DFT results

Calculations on Al/F co-substituted rutile TiO2 (1 Ti-site Al and 1 O-site F per 8 f.u.) (lowest-energy configuration in the search, zero-stress geometry, symmetry Cm, a ≤ b along the parent rutile axes) with PBEsol (remark: not checked against measurements) yield an a-axis length of 4.583 Å, a b-axis length of 4.583 Å, a lattice parameter c of 2.935 Å, a volume per formula unit of 30.81 Å3 and a largest absolute difference between a cell angle and 90° of 1.0 °. In experiments on LaMg2Ni (Cmcm), a = 4.227, b = 10.303, c = 8.36 Å (on the paper's own axes). With r²SCAN, we obtain for LaMg2Ni [Cmcm, no. 63] (axes a < c < b) a cell length a of 4.295 Å, a cell length b of 10.092 Å and a lattice parameter c of 8.236 Å. With LDA, we obtain for polar Pca2₁ Hf0.5Zr0.5O2 containing Sb on 18.8% of cation sites together with compensating O-site vacancies on 4.69% of O sites (unstressed, disorder represented by a single Hf13Zr13Sb6O61 quasirandom cell) (remark: not checked against measurements) a cell length a of 5.264 Å, a b-axis lattice constant of 5.041 Å and a lattice constant c of 5.072 Å. With PBEsol, we obtain for wurtzite AlN with Sc on 33.3% of the cation sites ((0001) film at +3% biaxial strain, one quasi-random Al32Sc16N48 cell) (remark: not checked against measurements) a cell length a of 3.366 Å and a lattice constant c of 4.715 Å. Calculations on the perovskite phase of SrZrO3 (epitaxial (110) film, in-plane biaxial strain of -2%, orthorhombic Pnma, pseudocubic cell with a ≤ b) with r2SCAN+rVV10 (remark: not checked against measurements) yield an a-axis length of 4.097 Å, a b-axis length of 4.097 Å, a lattice parameter c of 4.018 Å, a volume per formula unit of 67.39 Å3, an average bond angle at anions shared by neighboring octahedra of 154.5 ° and a largest absolute difference between a cell angle and 90° of 2.2 °. Calculations on zinc blende Zn0.67Mg0.33O with Ga on 12.5% of the cation sites and compensating vacancies on 6.25% of the cation sites (stress-free, one quasi-random Zn23Mg16Ga6O48 cell) with PBEsol (remark: not checked against measurements) yield a cell length a of 4.552 Å. Calculations on Ge-doped layered hexagonal Al0.67Sc0.33N with charge-compensating cation vacancies (Ge on 12.5%, vacancies on 4.17% of cation sites), layers held flat (unstressed, disorder represented by a single Al24Sc16Ge6N48 quasirandom cell) with LDA (remark: not checked against measurements) yield a cell length a of 3.417 Å and a lattice constant c of 4.259 Å. With PBEsol, we obtain for layered hexagonal (held flat) GaN with Mg on 12.5% of the cation sites and Si on 12.5% of the cation sites (stress-free, one quasi-random Ga36Mg6Si6N48 cell) (remark: not checked against measurements) a cell length a of 3.322 Å and a lattice constant c of 4.555 Å.